Computed values

According to HSE06, tetragonal ordered CuIn0.5Ga0.5Se2 [I-42m] has a theoretical Eg (direct) of 0.827 eV. According to HSE06, hexagonal Ba2NI [P63/mmc] (0.5 GPa) has a theoretical Eg (direct) of 2.075 eV. According to DD-r2SCANH, trigonal ordered In0.5Al0.5MoO4 [P-3m1] (under biaxial strain of -0.5% in the (0001) plane) has a theoretical Eg (direct) of 5.348 eV. At the HSE06 level, anatase HfO2 [I41/amd] (-1% uniaxial strain along [001]) shows a theoretical Eg (direct) of 6.330 eV. In experiments on unstrained HfO2 (phase not stated), the smallest direct gap is 5.9 eV. According to r2SCAN+rVV10, tetragonal CaC2 (calcium acetylide) [P42/mnm] has a theoretical Eg (direct) of 2.732 eV. According to HISS+SOC, monoclinic Ta2O5 (tantala) [C2/m] (under biaxial strain of -1% in the (100) plane) has a theoretical Eg (direct) of 5.681 eV. When unstrained Ta2O5 (Amm2) is measured, the band gap is 4.0 eV (powder, diffuse reflectance). At the HSE06 level, orthorhombic Cd2Pb3S3Se2 [Imm2] (cell parameters taken from Cd2Hg3S3Se2) shows a theoretical Eg (direct) of 0.965 eV. According to revTPSS, rhombohedral CdGaSbSe [R3m] has a theoretical Eg (direct) of 0.286 eV. According to r²SCAN, monoclinic indium tantalate has a theoretical Eg (direct) of 4.401 eV. At the r2SCAN0 level, orthorhombic CsSnH [Ama2] shows a theoretical Eg (direct) of 2.009 eV. According to HISS, triclinic Ag2VAsO6 [P-1] has a theoretical Eg (direct) of 3.562 eV. At the r2SCAN+rVV10 level, tetradymite (Bi2Te2S) (uniaxial strain ∥ [11-20]: -1%) shows a theoretical Eg (direct) of 0.612 eV. Measurements on unstrained Bi2Te2S (R-3m) find a band gap of 0.22 eV (polycrystal, from the Seebeck coefficient against temperature).